First-principles data

1. SnGeO<sub>4</sub> (space group Cmmm), -2% biaxial strain in the (001) plane: CHGNet 0.3.0 (machine-learned potential) (remark: without LO-TO splitting) maximum zone-center phonon frequency (no LO-TO splitting) 734 cm⁻¹
2. AlSc<sub>3</sub>YN<sub>5</sub> (space group R3m): PET-MAD-S 1.6 (machine-learned potential) (remark: without LO-TO splitting) maximum zone-center phonon frequency (no LO-TO splitting) 698 cm⁻¹
3. CoHfSi (space group F-43m): DFT-PBEsol (remark: without LO-TO splitting) maximum zone-center phonon frequency (no LO-TO splitting) 272 cm⁻¹
4. ZnPdTi<sub>2</sub> (space group P4/mmm), -1% biaxial strain in the (001) plane: DFT-PBEsol (remark: without LO-TO splitting) maximum zone-center phonon frequency (no LO-TO splitting) 252 cm⁻¹
5. MoTe<sub>2</sub> (molybdenum(IV) telluride), two-dimensional structure: rev-vdW-DF2 (remark: without LO-TO splitting) maximum zone-center phonon frequency (no LO-TO splitting) 287 cm⁻¹
6. ZrSi<sub>3</sub> (space group I4/mmm), on the lattice of ZrGa3: PET-MAD-S 1.6 (machine-learned potential) (remark: without LO-TO splitting) maximum zone-center phonon frequency (no LO-TO splitting) 277 cm⁻¹
7. TiW (space group Cmme): MACE-MPA-0 (machine-learned potential) (remark: without LO-TO splitting) maximum zone-center phonon frequency (no LO-TO splitting) 171 cm⁻¹
8. AlB<sub>2</sub>N<sub>3</sub> (space group P6<sub>3</sub>/mmc), at 1.5 GPa: PBE+D3(BJ) (remark: without LO-TO splitting) maximum zone-center phonon frequency (no LO-TO splitting) 1428 cm⁻¹
9. BaFBr (space group F-43m), at 4 GPa: SevenNet-0+D3(BJ) (machine-learned potential) (remark: without LO-TO splitting) maximum zone-center phonon frequency (no LO-TO splitting) 167 cm⁻¹
10. NbSe2, sheet, +0.5% uniaxial strain in its plane, at right angles to a shortest lattice vector: DFT-PBE (remark: without LO-TO splitting) maximum zone-center phonon frequency (no LO-TO splitting) 284 cm⁻¹
11. ScTaO<sub>4</sub> (scandium orthotantalate) (space group P2<sub>1</sub>/c): SevenNet-0 (machine-learned potential) (remark: without LO-TO splitting) maximum zone-center phonon frequency (no LO-TO splitting) 825 cm⁻¹
12. Pb6PAs3 (space group R-3m): DFT (LDA) (remark: without LO-TO splitting) maximum zone-center phonon frequency (no LO-TO splitting) 167 cm⁻¹
13. NbTaLi<sub>2</sub>S<sub>6</sub> (space group R3), -2% biaxial strain in the (0001) plane: DFT-PBE (remark: without LO-TO splitting) maximum zone-center phonon frequency (no LO-TO splitting) 446 cm⁻¹
14. Mo<sub>2</sub>W<sub>5</sub> (space group Fmmm): DFT-PBE (remark: without LO-TO splitting) maximum zone-center phonon frequency (no LO-TO splitting) 243 cm⁻¹
15. SiGe (space group P2<sub>1</sub>/m), -2% biaxial strain in the (001) plane: MACE-MPA-0 (machine-learned potential) (remark: without LO-TO splitting) maximum zone-center phonon frequency (no LO-TO splitting) 428 cm⁻¹ [observed: Si0.5Ge0.5 (diamond-type random alloy, Fd-3m): highest zone-centre phonon 490 cm⁻¹ (film, 300 K, Raman scattering)]
16. NbSbBr (space group R3m): optB88-vdW (remark: without LO-TO splitting) maximum zone-center phonon frequency (no LO-TO splitting) 237 cm⁻¹
17. CaS (calcium sulphide) (space group Fm-3m), on the lattice of SrS: DFT-r2SCAN (remark: without LO-TO splitting) maximum zone-center phonon frequency (no LO-TO splitting) 143 cm⁻¹
18. Nb<sub>6</sub>As<sub>5</sub>P (space group C2): DFT-PBEsol (remark: without LO-TO splitting) maximum zone-center phonon frequency (no LO-TO splitting) 365 cm⁻¹
19. ZnPbTe<sub>2</sub> (space group I4/mcm): PET-MAD-S 1.6 (machine-learned potential) (remark: without LO-TO splitting) maximum zone-center phonon frequency (no LO-TO splitting) 190 cm⁻¹
20. Al4P3As (space group Amm2): DFT-PBEsol (remark: without LO-TO splitting) maximum zone-center phonon frequency (no LO-TO splitting) 426 cm⁻¹
21. ReMoS<sub>4</sub>, two-dimensional structure, -1.6% biaxial strain in its plane: CHGNet 0.3.0 (machine-learned potential) (remark: without LO-TO splitting) maximum zone-center phonon frequency (no LO-TO splitting) 407 cm⁻¹
22. HfSSe (space group P3m1), +1% biaxial strain in the (0001) plane: MACE-MPA-0+D3(BJ) (machine-learned potential) (remark: without LO-TO splitting) maximum zone-center phonon frequency (no LO-TO splitting) 300 cm⁻¹
23. YGaN<sub>2</sub> (space group P-4m2): PBE+D3(BJ) (remark: without LO-TO splitting) maximum zone-center phonon frequency (no LO-TO splitting) 599 cm⁻¹
24. MgSc2C2 (space group P-6m2), -0.5% biaxial strain in the (0001) plane: DFT-PBE (remark: without LO-TO splitting) maximum zone-center phonon frequency (no LO-TO splitting) 590 cm⁻¹
25. Ga<sub>5</sub>AlSe<sub>6</sub>, two-dimensional structure: DFT-PBE (remark: without LO-TO splitting) maximum zone-center phonon frequency (no LO-TO splitting) 380 cm⁻¹
26. VGaSr<sub>2</sub>O<sub>6</sub> (space group Fm-3m): CHGNet 0.3.0 (machine-learned potential) (remark: without LO-TO splitting) maximum zone-center phonon frequency (no LO-TO splitting) 839 cm⁻¹
27. ZrTe<sub>2</sub> (zirconium(IV) telluride), two-dimensional structure: DFT-PBEsol (remark: without LO-TO splitting) maximum zone-center phonon frequency (no LO-TO splitting) 218 cm⁻¹
28. ordered GeS0.25Se0.25Te0.5 (space group C2/m): PET-OMAD-S (machine-learned potential) (remark: without LO-TO splitting) maximum zone-center phonon frequency (no LO-TO splitting) 172 cm⁻¹
29. Cs<sub>2</sub>SnF<sub>6</sub> (cesium hexafluorostannate(IV)) (space group Fm-3m): DFT (LDA) (remark: without LO-TO splitting) maximum zone-center phonon frequency (no LO-TO splitting) 555 cm⁻¹
30. SiO<sub>2</sub> (silicon dioxide) (space group P6<sub>2</sub>22): Vashishta (force field) (remark: without LO-TO splitting) maximum zone-center phonon frequency (no LO-TO splitting) 592 cm⁻¹ [observed: SiO2 (P42/mnm): highest zone-centre phonon 966.2 cm⁻¹ (Raman)]
31. Hg2CuTi-type CoTi<sub>2</sub>Si: PET-OMat-S (machine-learned potential) (remark: without LO-TO splitting) maximum zone-center phonon frequency (no LO-TO splitting) 327 cm⁻¹
32. InGaAsSb (space group R3m), +3% uniaxial strain along [0001]: SevenNet-0 (machine-learned potential) (remark: without LO-TO splitting) maximum zone-center phonon frequency (no LO-TO splitting) 189 cm⁻¹